Simulation summary

ScPd2Sn (space group P63/mmc), (10-10) surface, 7.7 Å film | HSE06 | theoretical band-gap energy: 0.0 eV; vs experiment: bulk ScPd2Sn (Fm-3m): band gap 0 eV (a metal, no gap)
CaPtAl (space group Pbcm), (010) surface, 7.5 Å film | HSE06 (remark: doubtful) | D(E) averaged from about 0.2 eV below to about 0.2 eV above EF: 0.399 states/eV per atom
ZrTi5C6 (space group C2/m, monoclinic) | HSE06 (remark: doubtful: it includes the strain energy of another functional's geometry) | E_form: -1.0 eV atom⁻¹
ZrTaS2Te2 (space group P3m1, trigonal), Nb_Ta, 1-in-4 replacement | PBEsol+DMFT | maximum dynamically screened moment of a d shell in the paramagnetic state: 0.477 μB | largest instantaneous d-shell magnetic moment: 1.802 μB
(11-20) SrNiSi2 surface (space group R3m, rhombohedral), slab thickness = 5.8 Å | HSE06 (remark: doubtful: it includes the strain energy of another functional's geometry) | γ_surf: 0.9 J m⁻²
Sc5Al3 (space group P4/mmm), (110) surface, 11.0 Å film | PBEsol | γ_surf: 1.4 J m⁻²
In2MnTeO8 (space group Cmmm, orthorhombic) | HSE06 | maximum spin magnetic moment on a single atom: 2.780 μB
W4MoS10 (space group R3m), As substituting for S (site 5 of 10), 1 in 30 | r2SCAN+D3(BJ)-ATM | energy of substitution: 2.1 eV
(10-10) NbCo surface (space group P63/mmc, hexagonal), slab thickness = 4.3 Å | PBEsol | workfunction: 4.3 eV
Y4Zn3Sn (space group R-3m, rhombohedral), Zr_Y (next to 1 Sn, 6 Y and 7 Zn), 1-in-16 replacement | r2SCAN | D(E) averaged from about 0.4 eV below to about 0.4 eV above EF: 0.586 states/eV per atom
CeCo12B6 (space group R-3m, rhombohedral), neutral B_Co (3-fold site), 38 atoms per supercell | r2SCAN (remark: doubtful) | D(E) averaged from about 0.4 eV below to about 0.4 eV above EF: 0.717 states/eV per atom | spin polarisation near the Fermi level: -38.58 % | net spin magnetisation per cell: 15.58 μB | maximum spin magnetic moment on a single atom: 1.473 μB
Ca6Zn5Sn (space group Immm, orthorhombic) | LDA | D(E) averaged from about 0.4 eV below to about 0.4 eV above EF: 0.589 states/eV per atom